Simulation summary

We ran r2SCAN+rVV10 on orthorhombic InKSe (space group Cmcm) and found that its atomic volume is 31 A^3/atom. We ran r2SCAN+D4 on monoclinic Ra₆SbAs₂ (space group C2/m) and found that its atomic volume is 60 A^3/atom. When cubic GaNiGe (space group F4̄3m) is calculated with r2SCAN, the atomic volume is 15 A^3/atom. We ran r2SCAN on monoclinic InMg₃Cu₈GdSi₃Te₄Se₁₂ (space group Pm) and found that its atomic volume is 24 A^3/atom. When rhombohedral NbNaN₂ (space group R32) is calculated with r2SCAN, the atomic volume is 19 A^3/atom. Experiment gives Fe2O3 (R-3c) a volume of 10.04 Å³/atom (diffraction). We ran HSE06 on Fe2O3 (space group Pnnm) and found that its atomic volume is 16 A^3/atom. As measured, Sr3Ti2O7 (I4/mmm) has a volume of 12.92 Å³/atom (diffraction). We ran r2SCAN on Sr3Ti2O7 (space group P4/mmm) and found that its atomic volume is 13 A^3/atom. We ran r2SCAN+rVV10 on La32CTe23 (space group I-4) (no spin) and found that its atomic volume is 31 A^3/atom. When hexagonal Zr₄SiB₂N₂ (space group P6̄m2) is calculated with r2SCAN, the atomic volume is 13 A^3/atom. When CoNi4Be2Bi (space group P4/nmm) is calculated with r2SCAN, the atomic volume is 13 A^3/atom. Measurements on VLi3O4 (Pmn21) find a volume of 10.65 Å³/atom (diffraction). When cubic VLi₃O₄ (space group P4̄3m) is calculated with r2SCAN+U, the atomic volume is 10 A^3/atom. We ran r2SCAN on tetragonal Ta₇Sc₂KC₉ (space group P4/mmm) and found that its atomic volume is 13 A^3/atom. We ran HSE06 on orthorhombic Cu₂SiTe₃ (space group Imm2) and found that its atomic volume is 26 A^3/atom. When Sc7As3Se (space group P3m1) is calculated with r2SCAN, the atomic volume is 23 A^3/atom. We ran r2SCAN on trigonal PbCd₂Zr₅B₈ (space group P3m1) and found that its atomic volume is 14 A^3/atom. When Bi (R-3m) is measured, the volume is 34.99 Å³/atom (4 K, diffraction). When Bi (space group P-3m1) (no spin) is calculated with r2SCAN+D4, the atomic volume is 36 A^3/atom. When orthorhombic V₂Ti₇B₆C₅ (space group Cmmm) is calculated with r2SCAN, the atomic volume is 9 A^3/atom. When rhombohedral Mg₂Li₂GeTe (space group R3̄m) is calculated with r2SCAN+rVV10, the atomic volume is 22 A^3/atom. When cubic ZnLi₂F₄ (space group Fd3̄m) is calculated with PBEsol, the atomic volume is 10 A^3/atom. We ran r2SCAN+U on triclinic Al₂MnNiO₆ (space group P1̄) and found that its atomic volume is 9 A^3/atom. We ran r2SCAN on tetragonal Pd₉Mn₂I (space group P4̄m2) and found that its atomic volume is 17 A^3/atom. When monoclinic La₄Si₄O₁₃ (space group Pc) is calculated with r2SCAN, the atomic volume is 15 A^3/atom. When rhombohedral Ti₄ON₃ (space group R3̄m) is calculated with r2SCAN, the atomic volume is 10 A^3/atom. We ran r2SCAN+rVV10 on tetragonal TiPtS₄ (space group P4₁22) and found that its atomic volume is 19 A^3/atom. We ran r2SCAN on chalcopyrite MgGeP₂ and found that its atomic volume is 22 A^3/atom. When Y3InO6 (space group R-3) is calculated with r2SCAN, the atomic volume is 14 A^3/atom. When tetragonal Ru₂BaP₂ (space group I4/mmm) is calculated with r2SCAN, the atomic volume is 20 A^3/atom. When tetragonal ordered Hg₀.₅Zn₀.₅GeP₂ (space group I4̄) is calculated with r2SCAN+rVV10, the atomic volume is 21 A^3/atom. When monoclinic ordered Hg₀.₅Cd₀.₅Te₀.₂S₀.₈ (space group P2₁) is calculated with r2SCAN+rVV10, the atomic volume is 27 A^3/atom. When Sr5Pt4Sb4Cl2 (space group R-3m) is calculated with r2SCAN+rVV10, the atomic volume is 27 A^3/atom. When orthorhombic Sn₅Ru₈Ta₃ (space group Cmmm) is calculated with r2SCAN, the atomic volume is 16 A^3/atom. We ran rev-vdW-DF2 on Hf2Te (space group P4/nmm) and found that its atomic volume is 24 A^3/atom.